At the r2SCAN level, Nb8Co4SnSb3 (Cm) (-2.4% biaxial strain in the (100) plane) shows a volume of 17.3 Å³/atom.
At the r2SCAN level, SrMgSi (Pnma) shows a formation energy of -0.46 eV/atom.
According to mBEEF, TiCoCu (P4/nmm) has a density of states within about 0.2 eV of the Fermi level of 0.463 states/eV per atom, a spin polarisation near the Fermi level of -30.12 % and a largest spin moment on one atom of 1.300 μB.
At the r²SCAN+rVV10 level, SnGeSSe (Pm) (+0.75% shear strain between [100] and [001]) shows a mean electron effective mass of 0.31 m_e.
According to optB88-vdW, SeO2 (Fm-3m) has a formation energy of -0.16 eV/atom. When SeO2 (P42/mbc) is measured, the formation enthalpy is -225 kJ/mol (298 K).
According to r²SCAN+D3(BJ), Zr2S3Se (Fmm2) (at 8 GPa) has a volume of 17.5 Å³/atom.
At the r²SCAN+D3(BJ) level, C9H5N (P-1) (at 3 GPa) shows a volume of 9.1 Å³/atom. Experiment gives C9H5N (P-1) at ambient pressure a volume of 11.57 Å³/atom (173 K, diffraction).
At the HSEsol level, SrW2O6 (C2/m) shows a theoretical smallest direct gap of 2.501 eV.
At the r2SCAN level, B4SbAs3 (P-43m) shows a shear modulus (Hill average) of 120.5 GPa, a Young's modulus (Hill average) of 275.9 GPa, an elastic constant C11 of 258.7 GPa, an elastic constant C12 of 64.78 GPa and an elastic constant C44 of 139.3 GPa.
According to r2SCAN, Li2YScTe4 (P-1) has a formation energy of -1.42 eV/atom.
At the PBEsol level, La2HfO2 (I4/mmm) shows a density of states within about 0.2 eV of the Fermi level of 1.403 states/eV per atom.
According to OFR2, Zr3Ga4 (Immm) (remark: doubtful: it includes the strain energy of another functional's geometry) has a formation energy of -0.63 eV/atom.